DFT results

SiC (R-3m)
functional: PET-OMat-S (machine-learned potential)
cell volume per atom: 11.1 Å³ per atom
experiment: SiC (R3m): volume = 10.34 Å³/atom (diffraction)

Zn8S4Te3Se (P3m1)
functional: PET-OMat-S (machine-learned potential)
cell volume per atom: 24.0 Å³ per atom

ordered Sc0.75Ga0.25N (C2/c)
functional: PET-OMat-S (machine-learned potential)
cell volume per atom: 11.2 Å³ per atom

AlWCAs (P3m1)
functional: DFT-PBEsol
cell volume per atom: 15.9 Å³ per atom

SrBaMn2O5 (Pmmm)
functional: DFT-PBEsol
cell volume per atom: 12.8 Å³ per atom

Hf2Cu (Fd-3m)
functional: DFT-PBE
cell volume per atom: 20.7 Å³ per atom
experiment: Hf2Cu (I4/mmm): volume = 18.64 Å³/atom (diffraction)

ordered LiMg0.5Cd0.5 (Fm-3m)
functional: DFT-PBE
cell volume per atom: 18.7 Å³ per atom

RuFe2Pt (P4/mmm), +0.8% uniaxial strain along [110]
functional: DFT-PBEsol
cell volume per atom: 12.8 Å³ per atom

In2SbBr (P-6m2)
functional: PBE+D3(BJ)
cell volume per atom: 40.8 Å³ per atom

ScPb2TaO6 (Amm2)
functional: DFT-PBE
cell volume per atom: 14.2 Å³ per atom

Ba3HfZr2O9 (P4/mmm)
functional: DFT-PBE
cell volume per atom: 15.0 Å³ per atom

wurtzite CdSe (P63mc)
functional: r2SCAN+D4
cell volume per atom: 28.6 Å³ per atom
experiment: volume = 28.05 Å³/atom (diffraction)